PBEsol predicts that CaPd2Si2 [I4/mmm] (remark: without LO-TO splitting) has a highest optical phonon frequency at Γ of 398 cm⁻¹.
SevenNet-0 (machine-learned potential) gives tetragonal Hf2Ge [No. 140] (pressurized to 6 GPa) a V/N of 18.7 Å3/atom.
PBEsol predicts that hexagonal molybdenum monophosphide has a density of states within about 0.2 eV of the Fermi energy of 0.383 states/eV per atom, a Fermi-surface average of vF of 6.318 10⁵ m/s, an intraband plasma frequency ωp (isotropic average) of 5.547 eV, an ωp (basal plane) of 5.249 eV, an intraband plasma energy for polarisation parallel to the c axis of 6.098 eV and a ρ0λ averaged over transport directions of 11.07 10⁻¹⁶ Ω m².
r2SCAN predicts that tetragonal lithium metagallate [No. 141] has a ρ of 5.214 g/cm3, an average nearest-neighbor distance of 1.971 Å, a length of lattice vector a of 4.034 Å, a lattice constant c of 8.508 Å and an average nearest-neighbor distance at the 6-coordinate Ga site of 2.001 Å. Experiment gives LiGaO2 (orthorhombic, class 2mm, Pna21) a density of 4.19 g/cm³.
PBEsol+D3 predicts that gahnite (zinc aluminate) (+0.8% strain applied along the [001] axis) has a V/N of 9.5 Å3/atom. Measurements on unstrained ZnAl2O4 (Fd-3m) find a volume of 9.46 Å³/atom (diffraction).
RPBE predicts that TiTaNb2C4 [I-4m2] (remark: doubtful: it includes the strain energy of another functional's geometry) has a formation enthalpy of -0.72 eV/atom.
PBEsol predicts that B1 yttrium monoarsenide (remark: without LO-TO splitting) has a highest optical phonon frequency at Γ of 189 cm⁻¹.
PBE gives hcp metallic silver (biaxially strained by +1% in the (0001) plane, cell otherwise fixed) a density of states within about 0.2 eV of the Fermi energy of 0.295 states/eV per atom, a Fermi-surface average of vF of 13.07 10⁵ m/s, an intraband plasma frequency ωp (isotropic average) of 8.811 eV, an ωp (basal plane) of 8.786 eV, an intraband plasma energy for polarisation parallel to the c axis of 8.863 eV and a ρ0λ averaged over transport directions of 8.735 10⁻¹⁶ Ω m². In experiments on unstrained Ag (Fm-3m), the plasma energy is 9.1 eV (Drude model parameter), the plasma energy is 9.2 eV (Drude fit with constant interband permittivity) and the plasma energy is 9.17 eV (Drude fit to measured dielectric function).
PBEsol gives α-ditantalum carbide [No. 164] ((0001) in-plane biaxial strain of -1.2%) (remark: doubtful) a Fermi-surface average of vF of 4.140 10⁵ m/s.
PBEsol gives InGaPAs [R3m] (remark: without LO-TO splitting) a highest optical phonon frequency at Γ of 339 cm⁻¹.
PW91 predicts that Tl [P63/mmc] has a density of states within about 0.2 eV of the Fermi energy of 0.430 states/eV per atom and a Fermi-surface average of vF of 10.91 10⁵ m/s.
PET-OMAD-S (machine-learned potential) predicts that trigonal trimagnesium dibismuthide [No. 164] (same cell size and shape as Mg3Sb2) has a G_Hill of 20.09 GPa, a VRH Young's modulus of 53.54 GPa, an elastic stiffness constant C11 of 79.74 GPa, an elastic stiffness constant C12 of 49.22 GPa, an elastic stiffness constant C13 of 34.87 GPa and an elastic stiffness constant C33 of 82.10 GPa. Experimentally, unstrained Mg3Bi2 (P-3m1) has a shear modulus of 13.4 GPa (resonant ultrasound spectroscopy) and a Young's modulus of 36 GPa (by resonant ultrasound spectroscopy).
HSE06 predicts that brucite (MgH2O2) (+1% strain applied along the [11-20] axis) has a calculated band gap of 6.36 eV.
AM05 predicts that rock-salt zinc telluride [No. 225] has a density of states within about 0.4 eV of the Fermi energy of 0.452 states/eV per atom.
HSE06@PBE predicts that t-zirconium oxide (+2% strain applied along the [110] axis) has a calculated band gap of 5.89 eV. In experiments on unstrained ZrO2 (tetragonal, P42/nmc), the band gap is 5.8 eV.
PBEsol predicts that B1 calcium monosulfide (biaxially strained by +2.4% in the (001) plane, cell otherwise fixed) has an average nearest-neighbor distance of 2.816 Å, a shortest S–X distance (X in the first shell) of 2.816 Å and a distance from sulfur to the furthest atom in its first coordination sphere of 2.883 Å.
PBEsol gives Al2PAs [R3m] a length of lattice vector a of 3.942 Å, a lattice constant c of 38.64 Å, a ρ of 3.063 g/cm3 and an average nearest-neighbor distance of 2.398 Å.
PBEsol gives hexagonal NiAg3 [No. 187] a V/N of 15.1 Å3/atom.
PBEsol gives CaF2 [Fm-3m] (at 5 GPa) a hole effective mass (harmonic mean over directions) of 1.816 m0.
PBEsol gives cubic disodium telluride [No. 225] (pressurized to 2 GPa) a V/N of 29.3 Å3/atom. Experimentally, Na2Te (Fm-3m) at ambient pressure has a volume of 32.42 Å³/atom (diffraction).
revPBE+D3(BJ) predicts that hcp metallic lithium ([0001] axis strained by +3%, remaining dimensions unchanged) has a density of states within about 0.2 eV of the Fermi energy of 0.458 states/eV per atom, a Fermi-surface average of vF of 7.822 10⁵ m/s, an intraband plasma frequency ωp (isotropic average) of 6.834 eV, an ωp (basal plane) of 6.941 eV, an intraband plasma energy for polarisation parallel to the c axis of 6.615 eV and a ρ0λ averaged over transport directions of 8.875 10⁻¹⁶ Ω m². Experimentally, unstrained Li (Im-3m) has a plasma energy of 6.4 eV (Drude fit to optical data) and a plasma energy of 6.4 eV (by fitting optical data).
r2SCAN predicts that Hf [Fm-3m] has a density of states within about 0.2 eV of the Fermi energy of 1.344 states/eV per atom, a Fermi-surface average of vF of 4.634 10⁵ m/s, an intraband plasma frequency ωp (isotropic average) of 6.101 eV and a ρ0λ averaged over transport directions of 6.772 10⁻¹⁶ Ω m².
PBEsol predicts that hexagonal MgMoN2 [No. 194] ((0001) in-plane biaxial strain of +1%) (remark: without LO-TO splitting) has a highest optical phonon frequency at Γ of 769 cm⁻¹.
PBEsol+SOC predicts that hexagonal Mo2AsSb [No. 187] has a V/N of 17.4 Å3/atom.